At the DFT (r2SCAN) level, SrCa3Mg6Ga2 (space group R3m) shows a lowest optical phonon at the zone centre (negative if imaginary) of 65.42 cm⁻¹.
At the PET-OMat-S (machine-learned potential) level, Sr3Ag2Sn2P4 (space group #164) shows a lowest optical phonon at the zone centre (negative if imaginary) of 45.73 cm⁻¹.
According to PET-OMAD-S (machine-learned potential), In4Ga3N7 (space group #160) (remark: without LO-TO splitting) has a top optical phonon of 667 cm⁻¹.
At the HISS+SOC level, ZnPd2Cu (space group #225) (same cell size and shape as MgPd2Cu) shows a calculated band gap of 0.00 eV.
At the optB88-vdW level, ZrZn2Si (space group P4/mmm) shows a volume of 16.1 Å³ per atom.
At the DFT-PBEsol level, TiMo2NbC4 (space group #25) shows a volume of 10.3 Å³ per atom.
According to MACE-MPA-0 (machine-learned potential), MgHfZn2 (space group Fm-3m) (remark: without LO-TO splitting) has a top optical phonon of 252 cm⁻¹.
According to r²SCAN+D3(BJ), LiTaF6 (space group C2/m) has an energy of formation of -3.48 eV per atom.
At the DFT (r2SCAN) level, V7Cr (space group #139) (remark: without LO-TO splitting) shows a top optical phonon of 285 cm⁻¹.
According to PET-OMat-S (machine-learned potential), MgRuCuSn (space group #216) has a bulk modulus of 118 GPa.
According to WC, LaTi2Ga2 (space group I4/mmm) (on the lattice of LaSc2Ga2) has a net moment of 0.38 μB per atom.
At the WC level, BC8 elemental silicon (at 1.5 GPa) shows a volume of 18.1 Å³ per atom. As measured, Si (Ia-3) at ambient pressure has a volume of 18.26 Å³/atom (diffraction).